First-principles data

CaO9Sr2Ti3 [P4/mmm] | HSE06 hybrid DFT | cell volume per atom: 11.7 A^3/atom
BCs3P2 [C2/c] | r2SCAN meta-GGA | cell volume per atom: 37.3 A^3/atom [observed: volume 36.78 Å³/atom (diffraction)]
CuSe2 [Pnnm] | phonons alone in r2SCAN, at 300 K | electronic mean free path ℓ at T = 300 K calculated with r²SCAN: 5.6 nm
Ba3Ga4O9 [P-1] | HSE06 hybrid DFT | calculated smallest direct band-gap energy E_g,dir: 4.74 eV
CdHg2MgTe4 [I-42m] | Boltzmann equation in r2SCAN+rVV10 | wave-like tunneling fraction of the lattice thermal conductivity at 300 K from the Boltzmann transport equation with r2SCAN: 13.44 % | r2SCAN Boltzmann-transport lattice thermal conductivity anisotropy (highest/lowest direction) at 300 K: 1.42 | smallest principal value of the lattice thermal conductivity tensor at 300 K from the Boltzmann transport equation with r²SCAN: 0.52 W m⁻¹ K⁻¹ | mean relative phonon linewidth at 300 K (BTE, r2SCAN): 6.20 % | isotropically averaged lattice contribution to the thermal conductivity at 300 K (vdW-corrected r2SCAN): 0.70 W m⁻¹ K⁻¹
Sn4As3 [R3m] | r2SCAN+rVV10 | ħω_p,a: 3.86 eV | plasma frequency along the b axis: 3.86 eV | c-axis plasma frequency: 4.89 eV | largest principal plasma frequency: 4.89 eV
C15 HfW2 | r2SCAN, from the optical spectrum | Drude plasma frequency: 4.62 eV
chalcopyrite AgGaS2 [I-42d] | derived from AMSET without the carriers' screening of phonons (r2SCAN's bands fitted to HSE06's, with spin-orbit coupling), and from the phonons' Boltzmann equation (r2SCAN+rVV10) | maximum n-type thermoelectric figure of merit at 600 K (κ_L scaled from 300 K): 0.454
Fe3O24P6SbSr2(11-26) surface [R3] | r2SCAN+U+rVV10 (remark: perhaps lowered by a distortion) | specific surface energy: 1.07 J/m2
AgBaIn4 [Cmcm] | DFT (PBEsol) | volumetric mass density: 7.44 g/cm^3 | decomposition energy (negative if stable): 20 meV atom⁻¹ | DOS at the Fermi level: 0.34 per eV per atom
Hf2NbSn [Cmcm] | r2SCAN meta-GGA | cell volume per atom: 20.5 A^3/atom
AlNi4 [I4/m] | r2SCAN meta-GGA | formation energy: -0.29 eV atom⁻¹
Ca5Nb4O15 [P-3c1] | HSE06 hybrid DFT | formation energy: -3.03 eV atom⁻¹
GeNdSc [I4/mmm] | r2SCAN meta-GGA | bulk modulus K: 71 GPa
BiInNi2O6 [R3] | r2SCAN meta-GGA | bulk modulus K: 164 GPa
Cs4P2Se9(001) surface [C2/c] | r2SCAN meta-GGA | specific surface energy: 0.16 J/m2